orthorhombic barium indate, biaxial ε∥ = -1%, (001) plane / revTPSS / calculated smallest direct gap: 1.069 eV [measured: Ba2In2O5 (Ima2): optical gap = 2.94 eV (at an unstated temperature, by diffuse reflectance spectroscopy, on a polycrystal)]
ScGe2BiTe5 in P3m1, trigonal, -3% equibiaxial strain in (0001), other strain components zero / GW (G0W0@PBEsol) / calculated smallest direct gap: 0.744 eV
MnPd in P4/mmm / WC (remark: not the ground state) / net magnetic moment: 2.20 μB per atom
C4H7I2NS2 in Cc / PBEsol / lattice constant a: 16.52 Å / lattice constant b: 5.835 Å / lattice constant c: 12.96 Å / density: 2.603 g/cm³ / mean distance to the nearest neighbour: 1.416 Å / β of the conventional cell: 127.8 ° [measured: a = 16.121, b = 5.95, c = 13.105 Å (293 K, X-ray diffraction, on the paper's own axes)]
LaNi in P63/mmc, hexagonal / PBEsol / density of states within about 0.2 eV of the Fermi level: 0.932 states/eV per atom / mean Fermi velocity: 3.674 10⁵ m/s
Mn3Se4 in P63/m, hexagonal, ferromagnetic (0001) planes stacked antiferromagnetically / HSE06 / net magnetic moment: 0.00 μB per atom
WRe3P6Sb2 in Cm, monoclinic / r²SCAN / volume: 16.5 Å³ per atom
Mo2O2ICl7 in P1, triclinic, biaxial ε∥ = -1.5%, (100) plane / rev-vdW-DF2 / volume: 23.5 Å³ per atom
MgZnTe2 in Pmn21 / r²SCAN / calculated smallest direct gap: 2.301 eV
Be2Ge2P3As in C2, monoclinic / PBEsol / hole mass (harmonic mean over directions): 0.242 m_e / shear modulus (Hill average): 62.31 GPa / Young's modulus (Hill average): 150.6 GPa / Poisson's ratio (Hill average): 0.208 / longitudinal speed of sound in a polycrystal: 6.619 km/s
HfAuZn4 in P6/mmm / HSE06 / density of states within about 0.2 eV of the Fermi level: 0.286 states/eV per atom
Sn3SeTe2 in I4/mmm, tetragonal, [001] axis strained uniaxially by +1.5% / PBEsol / energy relative to the unstrained cell: 2.583 meV/atom / uniaxial stress, positive in tension: 1.820 GPa